Calculated properties

Ni2AuSn (space group #139), (101) face, 4.4 Å film / HSE06 / calculated band gap: 0.00 eV
La2Ni2GeSi (space group #187) / HISS / calculated band gap: 0.00 eV
CaMgSn2O6 (space group #146) / HSE06 / calculated band gap: 4.51 eV
MgCdS2 (space group #8), (010) face, 10.2 Å film / r2SCAN / calculated band gap: 2.85 eV
MnCu3Al4 (space group #123) / PBEsol / calculated band gap: 0.00 eV
TiTaSnTe6 (space group #1) / rVV10 / calculated band gap: 0.00 eV
vacancy-ordered double perovskite rubidium hexachlorostannate(IV) (space group #225) / HISS / calculated band gap: 4.86 eV; vs expt.: optical gap = 4.42 eV (powder, diffuse reflectance)
Au2Ag3, thin (0001)-oriented layer, about 12 Å thick ({111} on the underlying cubic axes) / HSE06 / calculated band gap: 0.00 eV
InGa4NAs4 (space group Cm), (010) surface, 3.9 Å film / r2SCAN / calculated band gap: 2.22 eV
Y3NiGa3Si2 (space group P-62m), (10-10) surface, 17.6 Å film / HSEsol / calculated band gap: 0.00 eV
PdHg (space group P213), (001) surface, 10.4 Å film / HSEsol+SOC / calculated band gap: 0.00 eV
Pb3SSe2 (space group #15), (010) face, 19.2 Å film / HSE06 / calculated band gap: 0.67 eV
calcium carbonate-IIIb (space group #2), (010) face, 12.1 Å film / HISS / calculated band gap: 7.30 eV
BaAg4Sb2 (space group #136) / HSE06 / calculated band gap: 0.00 eV
NiAs-type IrSn / PBEsol+SOC / calculated band gap: 0.00 eV
scheelite-type scandium orthovanadate / HISS / calculated band gap: 4.85 eV; vs expt.: ScVO4 (I41/amd): optical gap = 3.49 eV (77 K, lowest band of the luminescence excitation spectrum)